When AsSI (C2/m) is calculated with LDA, the volume per atom is 25.5 A^3/atom.
We ran BEEF-vdW on rhombohedral Ti<sub>4</sub>VMo<sub>3</sub>C<sub>4</sub> (titanium vanadium molybdenum carbide) (R3m) and found that its volume per atom is 12.6 A^3/atom.
When tetragonal GeO<sub>2</sub> (I-4m2) is calculated with r2SCAN+D3(BJ)-ATM, the volume per atom is 16.8 A^3/atom. When GeO2 (P42/mnm) is measured, the volume is 9.26 Å³/atom (diffraction).
We ran HSE06 on hexagonal Mg<sub>2</sub>W<sub>3</sub>O<sub>8</sub> (magnesium tungsten oxide) (P6<sub>3</sub>mc) (remark: doubtful: the cells may differ in a second way, such as a distortion that only some of them made, so their differences needn't come from the stated change) and found that its theoretical direct band gap is 2.095 eV.
We ran HSE06 on hexagonal Y-Zn-Ga compound YZnGa (P6<sub>3</sub>mc) (pressure: 8 GPa) and found that its theoretical band-gap energy is 0.00 eV.
When cubic Be<sub>2</sub>Si (beryllium silicide) (Fm-3m) is calculated with PBEsol, the volume per atom is 12.1 A^3/atom.
When monoclinic In<sub>3</sub>Al<sub>3</sub>P<sub>5</sub>Bi (Cm) is calculated with PET-OMat-S (machine-learned potential) (remark: without LO-TO splitting), the highest Γ-point phonon frequency is 419 1/cm.
When Mg2Ga2PN (Imma) is calculated with HSE06, the volume per atom is 16.5 A^3/atom.
We ran optB86b-vdW on tetragonal Ni-Cu-Al compound NiCu<sub>3</sub>Al<sub>4</sub> (P4/mmm) and found that its volume per atom is 12.8 A^3/atom.
When Ba4CoCuAg2N2 (I4/mmm) is calculated with r2SCAN+rVV10, the D(E) averaged from about 0.2 eV below to about 0.2 eV above E<sub>F</sub> is 0.477 states/eV per atom.
We ran MACE-MPA-0 (machine-learned potential) on trigonal RbScMgBr<sub>6</sub> (rubidium scandium magnesium bromide) (P312) (remark: without LO-TO splitting) and found that its highest Γ-point phonon frequency is 283 1/cm.
We ran PBEsol on monoclinic Cu<sub>2</sub>SnS<sub>3</sub> (copper tin sulfide) (Cc) (+1% [001] uniaxial strain) and found that its unit cell dimension a is 6.600 Å, its lattice parameter b is 11.36 Å, its length of lattice vector c is 6.682 Å, its theoretical density is 4.830 g/cc, its mean nearest-neighbour (NN) spacing is 2.296 Å and its shortest center-to-vertex distance in the S coordination polyhedron is 2.267 Å. Experimentally, Cu2SnS3 (Cc) has a = 6.65, b = 11.53, c = 6.66 Å (powder, on the paper's own axes). Experimentally, unstrained Cu2SnS3 (monoclinic, Cc) has a density of 4.708 g/cm³ (X-ray density).